First-principles data

compound	symmetry	system	functional	remark	result	lab value
hexagonal TiAu₂	#191	-	optB86b-vdW	-	cell volume per atom 16.9 Å³/atom	TiAu2 (I4/mmm): volume 16.74 Å³/atom (diffraction)
W3Se2Te4	P3m1	-1.6% uniaxial strain along [1-100]	LDA	-	directional harmonic mean hole mass ⟨1/mh*⟩⁻¹ 0.676 mₑ	-
cubic NbCoCu₄	#216	biaxial ε∥ = +3%, (001) plane	LDA	-	calculated Eg 0.00 eV	-
trigonal PbCdSe₂	#156	-	GW (G0W0@HSE06)	-	calculated Eg 1.73 eV	-
V2Mn3Au	P63/mmc	-	MACE-MPA-0 (machine-learned potential)	-	elastic modulus C44 14.80 GPa; polycrystalline Poisson's ratio ν (Hill average) 0.433; isotropic aggregate VP 4.490 km s⁻¹; S-wave velocity of the polycrystalline material 1.547 km s⁻¹; Debye temperature ΘD from the average sound velocity 220.8 K	-
cubic Ba₂RuZnO₆	#225	-	GGA-PBEsol	not the ground state	density of states N(E) averaged over approximately EF ± 0.2 eV 0.518 states/eV per atom; spin polarisation in the vicinity of the Fermi level 86.78 %; GH 61.50 GPa; Young's modulus (Voigt–Reuss–Hill average) 161.2 GPa; maximum local spin moment 1.024 μ_B; polycrystalline Poisson's ratio ν (Hill average) 0.310	-
trigonal RuTi₂O₆	#149	biaxial ε∥ = +1.5%, (0001) plane	HSE	-	calculated Eg 0.00 eV	-
orthorhombic YCl₃	#59	-	optPBE-vdW	-	median of the energy distribution of optical transitions 8.057 eV	-
epsilon-TeI₄	-	under uniaxial strain of +0.75% in the [001] direction	rev-vdW-DF2	-	cell volume per atom 41.8 Å³/atom	-
cotunnite (PbCl₂)	#62	shear strain of +1.5% between the [010] and [100] directions	GLLB-SC	-	calculated Eg 6.29 eV	unstrained PbCl2 (orthorhombic, Pnma): band gap 4.86 eV (5 K, from n=1 and n=2 excitons, assumed hydrogenic, exciton series)
tetragonal LaSiBi₂	#123	-	PET-OMat-S (machine-learned potential)	-	elastic modulus C44 18.99 GPa; polycrystalline Poisson's ratio ν (Hill average) 0.366; isotropic aggregate VP 2.952 km s⁻¹; S-wave velocity of the polycrystalline material 1.358 km s⁻¹; Debye temperature ΘD from the average sound velocity 149.9 K	-
Sn3Bi2Se3Te3	C2/m	-	r²SCAN	-	avg. NN distance at the Bi site (6 neighbors) 3.061 Å	-
tetragonal ordered In₀.₅Ga₀.₃₇₅Al₀.₁₂₅As	#115	+3% uniaxial deformation along [110], cell otherwise fixed	HSE	-	average nearest-neighbor distance ⟨dNN⟩ 2.544 Å; minimum distance from In to its nearest neighbors 2.640 Å; distance from In to its farthest first-shell neighbor 2.643 Å	-
BaAg2GeSi	I4mm	-	PET-OMat-S (machine-learned potential)	-	K0 57 GPa	-
tetragonal Pt₂Cu₃Al₅	#123	+3.6% uniaxial deformation along [110], cell otherwise fixed	EAM (force field)	doubtful: it relaxed to a cell whose proportions differ from the given one's by over 8%	strain energy 8.789 meV per atom; uniaxial stress σ (positive in tension) 5.284 GPa	-
trigonal VZrS₂Se₂	#164	at 3 GPa	revTPSS	-	maximum local spin moment 1.116 μ_B	-
Sn3ZrSSe7	Cm	-	r2SCAN+rVV10	-	GH 18.93 GPa; Young's modulus (Voigt–Reuss–Hill average) 47.45 GPa; polycrystalline Poisson's ratio ν (Hill average) 0.253	-
rhombohedral Sc₅Hf₃O₈	#166	-	GGA-PBEsol	without LO-TO splitting	maximum zone-center phonon frequency (no LO-TO splitting) 450 cm^-1	-
monoclinic Hf₂PtSe₃Te₃	#8	under uniaxial strain of -0.8% in the [100] direction	HSE06+D3	-	lattice parameter a 14.52 Å; lattice parameter b 3.850 Å; unit-cell edge length c 8.920 Å; crystal density 8.181 g cm⁻³; average nearest-neighbor distance ⟨dNN⟩ 2.633 Å; minimum distance from Pt to its nearest neighbors 2.521 Å	-
chalcopyrite CdSiAs₂	-	at 4 GPa	SCAN+rVV10	-	cell volume per atom 22.5 Å³/atom	-
orthorhombic F	#69	at 2 GPa	r2SCAN+rVV10	doubtful	directional harmonic mean hole mass ⟨1/mh*⟩⁻¹ 3.107 mₑ	-
hexagonal TiCoGe	#189	-	r²SCAN	-	lattice parameter a 6.175 Å; unit-cell edge length c 3.690 Å; crystal density 7.337 g cm⁻³; average nearest-neighbor distance ⟨dNN⟩ 2.454 Å; minimum distance from Co to its nearest neighbors 2.380 Å; distance from Co to its farthest first-shell neighbor 2.953 Å	a = 6.222, c = 3.728 Å (Fe2P type)
hexagonal Nb₃MoN₄	#187	biaxially strained by +1.5% in the (0001) plane, cell otherwise fixed	GGA-PBEsol	-	density of states N(E) averaged over approximately EF ± 0.2 eV 0.297 states/eV per atom; strain energy 11.15 meV per atom; direction-averaged in-plane stress σip (positive for tension) 11.85 GPa	-
FeAuSb4	P2/m	-	SevenNet-l3i5 (machine-learned potential)	-	cell volume per atom 23.5 Å³/atom	-
monoclinic C₂₂H₁₂S₂	#4	at 6 GPa	SCC-DFTB+LJ (tight binding)	-	conduction-band effective mass 4.09 mₑ	-
orthorhombic Fe₂Pd₇	#69	nonmagnetic calculation	BEEF-vdW	-	density of states N(E) averaged over approximately EF ± 0.4 eV 1.927 states/eV per atom	-
orthorhombic AgAu₄PbSn₂	#25	-	GGA-PBEsol	-	crystal density 13.28 g cm⁻³; average nearest-neighbor distance ⟨dNN⟩ 2.823 Å; lattice parameter a 4.440 Å; lattice parameter b 6.859 Å; unit-cell edge length c 5.505 Å; avg. NN distance at the Pb site (12 neighbors) 3.290 Å	-
trigonal Mo₂Si	#162	-	r²SCAN	-	density of states N(E) averaged over approximately EF ± 0.2 eV 0.425 states/eV per atom	-
triclinic C₁₈H₁₀F₂N₂O₄	#2	at 2 GPa	r2SCAN+rVV10	-	density of states N(E) averaged over approximately EF ± 0.4 eV 0.076 states/eV per atom	-
cubic ordered Ta₀.₅Nb₀.₅W₀.₅Mo₀.₅	#216	under uniaxial strain of +2.25% in the [001] direction	r²SCAN	-	density of states N(E) averaged over approximately EF ± 0.2 eV 0.642 states/eV per atom; average vF 7.391 10⁵ m/s; strain energy 6.277 meV per atom; uniaxial stress σ (positive in tension) 5.601 GPa	-
tetragonal AgSn₂Sb	#123	-	r²SCAN	-	formation energy from the elements 0.20 eV atom⁻¹	-
tetragonal Zr₅Se₄	#87	-	PET-MAD-S 1.6 (machine-learned potential)	-	cell volume per atom 22.4 Å³/atom	-